AuCu I by r²SCAN => volume 14.5 Å³/atom [lab value: volume = 14.39 Å³/atom (diffraction)]
GaP by MS2 => volume 20.7 Å³/atom [lab value: volume = 20.24 Å³/atom (diffraction)]
anti-La2O3-type Mg3Sb2, at 1 GPa by revPBE => volume 27.0 Å³/atom [lab value: Mg3Sb2 (P-3m1) at ambient pressure: volume = 26.18 Å³/atom (diffraction)]
Föppl-structure LiO by PBEsol => volume 8.0 Å³/atom [lab value: volume = 8.37 Å³/atom (diffraction)]